Simulation summary

Crystal & Space group & Functional & Remark & Result & experiment \\
\hline
RbInIBr & P4/mmm, No. 123 & r2SCAN+rVV10 & - & hole mass (in the ab plane) 0.56 m_e; hole mass (along c) 0.19 m_e & - \\
Ag3AuSe2 & R32 & r2SCAN + SOC & - & r2SCAN gap with the coupling 0.11 eV & Ag3AuSe2 (I4132): band gap = 0.9 eV (powder, diffuse reflectance) \\
NiPdCu & I4mm, No. 107 & r2SCAN + SOC & - & orbital moments (spins along [0 2 −3], Ni) 0.068 μB; orbital moments (spins along [0 2 −3], Pd) 0.018 μB; orbital moments (spins along [0 1 0.04], Ni) 0.069 μB; orbital moments (spins along [0 1 0.04], Pd) 0.015 μB & - \\
Y2CuAu3Al4 & P-4m2 & r2SCAN & metallic, and in good metals electrons carry most of the heat & bulk over shear modulus 2.93; longitudinal sound speed 4.42 km/s; transverse sound speed 2.14 km/s; mean sound speed 2.41 km/s; Debye temperature 269 K; minimum lattice thermal conductivity 0.68 W/(m K) & - \\
PbZrV2O8 & P-3m1, No. 164 & r2SCAN & - & mean Bader charge (Pb) 1.56 e; mean Bader charge (Zr) 2.75 e; mean Bader charge (V) 2.28 e; mean Bader charge (O) -1.11 e & - \\
Chevrel phase HoMo6S8 & - & r2SCAN & - & permittivity at 633 nm (ε1) 22; permittivity at 633 nm (ε2) 13 & - \\
C5H15Cl2NPW & P-1, No. 2 & r2SCAN+rVV10 & - & electron effective mass 5.80 m_e & - \\
C12H18O4 & Cc, No. 9 & r2SCAN + SOC & - & valence spin splitting 0.00 meV; conduction spin splitting 0.00 meV & - \\